First-principles data

MgCaBaTe3 [Cmcm, orthorhombic]
functional: r2SCAN
calculated bandgap: 1.9 eV

lithium metaborate [R3, rhombohedral]
functional: HSE06
calculated bandgap: 6.7 eV
measured: LiBO2 (P21/c): optical gap = 7.56 eV (vacuum-UV transmission cutoff)

NpNa5O6 [C2/m, monoclinic]
functional: HSE06
calculated bandgap: 3.2 eV

HfThN2H2 [I-42d, tetragonal]
functional: r2SCANh
calculated bandgap: 3.2 eV

Ag3KS2 [P-3m1, trigonal]
functional: r2SCAN+rVV10
calculated bandgap: 1.9 eV

IrPS [Pmn21]
functional: HSE06
calculated bandgap: 2.1 eV

YIrPtSi2 [P4/nmm]
functional: PBE
calculated bandgap: 0.0 eV

FeBe4Si [F-43m]
functional: r2SCAN
calculated bandgap: 0.9 eV

Ag4RbBr5 [I-4, tetragonal]
functional: r2SCAN+rVV10
calculated bandgap: 1.8 eV

yttrium niobate [I41/amd, tetragonal]
functional: HSE06
calculated bandgap: 5.7 eV
measured: YNbO4 (C2/c): optical gap = 4.3 eV (luminescence excitation spectrum)

ZnK2Te2 [I4/mmm, tetragonal]
functional: r2SCAN
calculated bandgap: 2.1 eV
measured: ZnK2Te2 (Ibam): band gap = 3.0 eV (powder, optical)

Mo3P [I-42m]
functional: r2SCAN
calculated bandgap: 0.0 eV
measured: band gap = 0 eV (a metal, no gap)